DFT results

Calculations on MgZn2O3 in Imm2 with optB86b-vdW yield a calculated energy gap of 1.5 eV. Experimentally, MgZn2O3 (alloy, P63mc) has a band gap of 3.99 eV (film, optical transmission).

Calculations on AlCd in P-6m2 (1/1 SL) with r2SCAN yield an electronic density of states near the Fermi level (within about 0.4 eV) of 0.382 states/eV per atom.

Calculations on C40 VSi2 with PBEsol (remark: without LO-TO splitting) yield a highest optical phonon frequency at Γ of 427 cm-1.

With MACE-MPA-0+D3(BJ) (machine-learned potential), we obtain for BaAgBiSeS2 in Pm a bulk modulus of 43 GPa.

With ωB97X, we obtain for Si in C2/m a calculated energy gap of 5.3 eV. When Si (Fd-3m) is measured, the band gap is 1.11 eV (indirect).

Calculations on Hf4GaAlN2 in P-6m2 with HSE06 yield a calculated energy gap of 0.0 eV.

Calculations on Ca2IrPtN2 in Pmmm with mBEEF yield a ΔEf of -0.7 eV/atom.

With PBEsol, we obtain for AlZn in I4_1/amd a basal-plane resistivity due to electron-phonon scattering at room temperature of 3.551 μΩ-cm, a ρph(300 K) along c of 4.147 μΩ-cm, a λep of 0.458 and a mean free path le of conduction electrons at room temperature of 16.81 nm.

With mBJ, we obtain for LiSbTe2 in R-3m a CBM effective mass of 0.19 m_e.

With r²SCAN+D3(BJ)-ATM, we obtain for ordered Mg0.6Cd0.4O in C2/m a volume of 11 A^3/atom.

Calculations on VZr2Se3S3 in P1 with r²SCAN+D3(BJ) yield a density of 4.632 g cm⁻³, a mean NN distance of 2.472 Å, a unit-cell parameter a of 5.973 Å, a unit cell dimension b of 6.246 Å, a cell length c of 6.264 Å and a mean interatomic distance between sulfur and its 3 nearest neighbouring atoms of 2.502 Å.

Calculations on ZrPtGa in P63/mmc (+1.5% uniaxial strain along [11-20]) with PET-MAD-S 1.6 (machine-learned potential) yield an elastic strain energy of 2.012 meV atom⁻¹ and a tension-positive uniaxial stress of 2.507 GPa.